Simulation summary

With RPBE, we obtain for YScHf2O7 in C2, no. 5 (remark: doubtful: it includes the strain energy of another functional's geometry) an enthalpy of formation of -3.3 eV per atom. Calculations on Sr2HfRuO6 in P4/mmm, no. 123 (biaxial ε∥ = -1.5%, (110) plane) with SevenNet-l3i5 (machine-learned potential) yield an average volume per atom of 13 Å^3/atom. Calculations on rutile germanium dioxide with PBEsol yield a unit-cell parameter a of 4.426 angstrom, a cell length c of 2.887 angstrom, a theoretical density of 6.144 g/cc, a mean nearest-neighbor separation of 1.885 angstrom, a d_min(O–first shell) of 1.885 angstrom and a longest O bond length in the first coordination shell of 1.917 angstrom. In experiments on it, a = 4.39, c = 2.86 Å (rutile) and the density is 6.239 g/cm³ (tetragonal, 298 K). Calculations on ordered Mg0.8Zn0.2O in I4/m, no. 87 (biaxial ε∥ = +2%, (001) plane) with PBEsol (remark: doubtful) yield a harmonic mean of the directional hole effective masses of 2.362 m_0. Calculations on KBiO2 in R-3m, no. 166 (P = 5 GPa) with PBE+D3 yield an average volume per atom of 17 Å^3/atom. Measurements on KBiO2 (C2/c) at ambient pressure find a volume of 18.92 Å³/atom (diffraction). With rSCAN, we obtain for Fe5Co4Ni in R-3m, no. 166 a maximum local spin moment of 2.980 μB. Calculations on Hf3Ta2WN6 in P-6, no. 174 (uniaxial ε_[1-100] = +3.6%, ε⊥ = 0) with PBE yield a mean nearest-neighbor separation of 2.158 angstrom, a d_min(Ta–first shell) of 2.192 angstrom and a longest Ta bond length in the first coordination shell of 2.226 angstrom. Calculations on niobium phosphide (NbP) in I41md, no. 109 ((001) plane strained biaxially by +1.6%, remaining dimensions unchanged) with PBE yield an E_strain of 11.66 meV per atom and a mean in-plane stress (negative in compression) of 7.019 GPa. Calculations on ferroelectric lithium tantalate (uniaxial [11-20] strain of -0.75%) with PBE yield a harmonic mean of the directional hole effective masses of 2.066 m_0, an E_strain of 0.365 meV per atom and a uniaxial stress (+ tensile, − compressive) of -1.455 GPa. Calculations on wurtzite lithium chloride (biaxial ε∥ = -1.6%, (0001) plane) with HSE06@PBE yield a theoretical smallest valence-to-conduction band gap at the same k-point of 7.415 eV. When unstrained LiCl (Fm-3m) is measured, the band gap is 9.4 eV. With PBEsol, we obtain for In3PAs2 in Pmm2, no. 25 (biaxial ε∥ = +1%, (001) plane) (remark: without LO-TO splitting) a highest-frequency Γ mode without LO–TO splitting of 312 1/cm. With LDA, we obtain for Nb2CGa MAX phase in P63/mmc a theoretical band gap of 0.0 eV. Calculations on gamma-copper(I) iodide in F-43m, no. 216 with PBE+D3 yield an average volume per atom of 28 Å^3/atom. In the lab, it shows a volume of 27.74 Å³/atom (diffraction). With PET-OMAD-S (machine-learned potential), we obtain for BiSbTe in P3m1, no. 156 (remark: doubtful: it includes the strain energy of another functional's geometry) an enthalpy of formation of -0.1 eV per atom. Calculations on Mg2PdZn in P4/mmm, no. 123 (uniaxial ε_[001] = +1%, ε⊥ = 0) with revPBE (remark: doubtful) yield an average electron speed at the Fermi level of 9.590 10⁵ m/s. Calculations on Co2Ni3Cu2 in Cm, no. 8 (uniaxial [001] strain of +1.6%) with r2SCAN yield a magnetization M of 0.8 μB/atom. With PBEsol, we obtain for ScInSi2O7 in C2, no. 5 (biaxial ε∥ = +1%, (001) plane) an E_strain of 1.417 meV per atom and a mean in-plane stress (negative in compression) of 2.132 GPa. Calculations on InAg3Se2 in Pmmm, no. 47 with LDA yield an enthalpy of formation of 0.3 eV per atom. With PBE+U, we obtain for KScSn2O6 in Pmm2 a CBM effective mass of 0.30 m_0. With LDA, we obtain for C15 HfV2 in Fd-3m, no. 227 (biaxial ε∥ = -2%, (001) plane) a density of electronic states g(E) within roughly 0.2 eV on either side of the Fermi level of 1.942 states/eV per atom. With GFN1-xTB (tight binding), we obtain for Ga5AlN6 in Cm, no. 8 ((010) plane strained biaxially by +2.4%, remaining dimensions unchanged) an E_strain of 10.17 meV per atom and a mean in-plane stress (negative in compression) of 5.012 GPa. Calculations on TaB in Fm-3m (on the lattice of TaC) with r2SCAN yield a density of electronic states g(E) within roughly 0.2 eV on either side of the Fermi level of 0.156 states/eV per atom and an average electron speed at the Fermi level of 6.848 10⁵ m/s. Calculations on TaNb2C3 in Immm with r2SCAN (remark: without LO-TO splitting) yield a highest-frequency Γ mode without LO–TO splitting of 636 1/cm. With rev-vdW-DF2, we obtain for iron selenide (FeSe) in Cmme, no. 67 (uniaxial [010] strain of -1.5%) a longest Fe bond length in the first coordination shell of 2.551 angstrom and a ⟨ε⊥⟩ of 0.341 %.